Simulation summary

r²SCAN+rVV10 run on orthorhombic InZnAsSe in Pmn2_1 finished: volume per atom = 25.3 Å³ per atom
r²SCAN run on YbCl2 in Pbca finished: volume per atom = 24.8 Å³ per atom; vs experiment: volume 25.61 Å³/atom (diffraction)
r²SCAN+D4 run on rhombohedral Ti2AsTe2 in R-3m finished: volume per atom = 23.3 Å³ per atom
r²SCAN+rVV10 run on tetragonal K2UO4 (potassium uranate) in I4/mmm, treated as non-magnetic finished: volume per atom = 17.5 Å³ per atom; vs experiment: K2UO4 (I4/mmm): volume 17.62 Å³/atom (diffraction)
r²SCAN run on orthorhombic Zr2Ca3O7 in Cmc2_1 finished: volume per atom = 13.5 Å³ per atom
HSE run on trigonal Bi2Mg2Sr in P-3m1 finished: volume per atom = 32.0 Å³ per atom
r²SCAN run on hexagonal MnRe3Hf2 in P6_3/mmc finished: volume per atom = 16.7 Å³ per atom
r²SCAN run on triclinic Ru8FeNb16B16 in P1, treated as non-magnetic finished: volume per atom = 11.9 Å³ per atom
r²SCAN run on cubic BeTe (beryllium telluride) in F-43m finished: volume per atom = 22.6 Å³ per atom
r²SCANh run on B20 RuGe in P213 finished: volume per atom = 14.1 Å³ per atom
r²SCAN+rVV10 run on orthorhombic AgCsSe4 in P2_12_12_1 finished: volume per atom = 30.0 Å³ per atom; vs experiment: volume 30.79 Å³/atom (diffraction)
HSE run on orthorhombic GaNaK2P2 in Ibam finished: volume per atom = 25.6 Å³ per atom; vs experiment: volume 25.56 Å³/atom (diffraction)